In₂GaAlS₆ in P6̄m2 by SevenNet-0 (machine-learned potential) -> C44 30.45 GPa
wurtzite InAs in P63mc by vdW-DF-C09 (remark: doubtful) -> C44 18.88 GPa, ν (Hill average) 0.335, empirically predicted hardness HV 3.080 GPa, polycrystalline longitudinal elastic wave velocity vl 3.880 km/s, polycrystalline shear wave velocity 1.933 km/s, ΘD (elastic) 210.5 K; vs experiment: InAs (F-43m): Poisson's ratio = 0.282 (isotropic average of measured elastic constants), microindentation hardness = 380 kgf/mm², longitudinal speed of sound = 4.2 km/s, transverse speed of sound = 2.35 km/s, Debye temperature = 249 K (bulk value)
In₃Sb₂As in P3m1 by PBE+D3(BJ) (remark: doubtful) -> C44 17.73 GPa, ν (Hill average) 0.299, empirically predicted hardness HV 3.103 GPa, polycrystalline longitudinal elastic wave velocity vl 3.601 km/s, polycrystalline shear wave velocity 1.927 km/s, ΘD (elastic) 199.4 K
CrTiCN in P4/mmm by MACE-MPA-0 (machine-learned potential) -> C44 123.0 GPa, ν (Hill average) 0.253, polycrystalline longitudinal elastic wave velocity vl 8.739 km/s, polycrystalline shear wave velocity 5.024 km/s, ΘD (elastic) 804.9 K
HfAg₃ in Pm3̄m by DFT (PBE) -> C44 39.19 GPa, ν (Hill average) 0.395, polycrystalline longitudinal elastic wave velocity vl 3.511 km/s, polycrystalline shear wave velocity 1.466 km/s, ΘD (elastic) 184.8 K
wurtzite indium mononitride by DFT (PBEsol) (remark: doubtful) -> C44 47.04 GPa, ν (Hill average) 0.326, empirically predicted hardness HV 8.014 GPa, polycrystalline longitudinal elastic wave velocity vl 5.462 km/s, polycrystalline shear wave velocity 2.773 km/s, ΘD (elastic) 371.1 K; vs experiment: Vickers hardness = 11.2 GPa, Debye temperature = 660 K (calorimetric, fit over narrow temperature range, heat capacity Debye fit); InN (P63mc): C44 = 55 GPa (film, grazing-incidence inelastic x-ray scattering)
KLaSTe in R3m by PET-OMat-S (machine-learned potential) -> C44 16.58 GPa
fcc iridium in Fm3̄m by DFT (PBEsol) -> C44 281.8 GPa, ν (Hill average) 0.243, polycrystalline longitudinal elastic wave velocity vl 5.610 km/s, polycrystalline shear wave velocity 3.270 km/s, ΘD (elastic) 447.1 K; vs experiment: C44 = 256 GPa (fcc, 298 K), Poisson's ratio = 0.26, longitudinal speed of sound = 5.38 km/s (298 K), transverse speed of sound = 3050 m/s (fcc), Debye temperature = 425 K (A1)
AgCu₂Co₂ in R3m by PET-OMat-S (machine-learned potential) -> C44 39.96 GPa, ν (Hill average) 0.339, polycrystalline longitudinal elastic wave velocity vl 4.782 km/s, polycrystalline shear wave velocity 2.359 km/s, ΘD (elastic) 337.5 K
InGa2As3 in P3m1 by PET-OMAD-S (machine-learned potential) -> C44 26.54 GPa, ν (Hill average) 0.280, empirically predicted hardness HV 4.608 GPa, polycrystalline longitudinal elastic wave velocity vl 4.301 km/s, polycrystalline shear wave velocity 2.378 km/s, ΘD (elastic) 271.4 K
PbGe₇ in P3m1 by PET-MAD-S 1.6 (machine-learned potential) -> C44 26.24 GPa
SrPbCl₄ in R3̄m by PET-MAD-S 1.6 (machine-learned potential) -> C44 19.76 GPa, ν (Hill average) 0.350, polycrystalline longitudinal elastic wave velocity vl 3.741 km/s, polycrystalline shear wave velocity 1.796 km/s, ΘD (elastic) 196.7 K